Simulation summary

When Hf3S4Se2 (space group P31m, trigonal) is calculated with r2SCAN+D3(BJ), the enthalpy of formation is -1.78 eV/atom. When Zr5Al3 (space group Fmmm, orthorhombic) is calculated with MACE-MPA-0 (machine-learned potential), the enthalpy of formation is -0.33 eV/atom. As measured, Zr5Al3 (I4/mcm) has a formation enthalpy of -384 kJ/mol (Knudsen effusion).